First-principles data

formula	space group	method	remark	result	experiment
ditungsten trioxide	R$\bar{3}$c	r2SCAN+U	-	largest atomic moment 1.60 μB; magnetisation 1.13 T	-
FeMn$_2$CsO$_6$	C2/m	r2SCAN+U	the magnetic order is undecided	largest atomic moment 3.97 μB; magnetisation 0.07 T; lead of parallel spins over the best other order -40 meV per magnetic atom	-
KNaRuOsO6	R-3	r2SCAN+rVV10	-	largest atomic moment 1.28 μB; magnetisation 0.00 T	-
FeMnBaF$_7$	P2$_1$/c	r2SCAN+U	-	largest atomic moment 4.20 μB; magnetisation 0.00 T; lead of parallel spins over the best other order -54 meV per magnetic atom	-
Be$_6$CoB$_2$	P$\bar{6}$2m	r2SCAN	the magnetic order is undecided	largest atomic moment 1.10 μB; magnetisation 0.00 T; size of the spin polarisation at Fermi level 0.00 %; lead of parallel spins over the best other order -1.3 meV per magnetic atom	-
tricobalt boride	Pnma	r2SCAN	-	largest atomic moment 1.52 μB; magnetisation 1.34 T; size of the spin polarisation at Fermi level 62 %	ordered moment 1.116 μB (for Co, saturation magnetization), saturation moment per atom 0.84 μB (printed per 3d atom)
lithium nickel phosphate	Pnma	r2SCAN+U	-	largest atomic moment 1.73 μB; magnetisation 0.00 T; lead of parallel spins over the best other order -8 meV per magnetic atom	ordered moment 2.2 μB (olivine, for Ni)
MnBeO$_3$	R$\bar{3}$c	r2SCAN	-	largest atomic moment 2.42 μB; magnetisation 0.00 T; lead of parallel spins over the best other order -53 meV per magnetic atom	-
Mn$_2$MgCaO$_4$	Cmmm	r2SCAN	-	largest atomic moment 4.18 μB; magnetisation 0.00 T; lead of parallel spins over the best other order -88 meV per magnetic atom	-
MnTiN2	P2/c	r2SCAN	-	largest atomic moment 3.91 μB; magnetisation 0.00 T; size of the spin polarisation at Fermi level 0.00 %; lead of parallel spins over the best other order -69 meV per magnetic atom	-
WV$_2$O$_6$	Pbcn	r2SCAN+U	-	largest atomic moment 1.52 μB; magnetisation 0.00 T; lead of parallel spins over the best other order -12 meV per magnetic atom	WV2O6 (P42/mnm): ordered moment 0.9 μB (for V, neutron powder diffraction)
RuBe$_6$O$_8$	P$\bar{4}$2m	r2SCAN	-	largest atomic moment 1.01 μB; magnetisation 0.00 T; lead of parallel spins over the best other order -4 meV per magnetic atom	-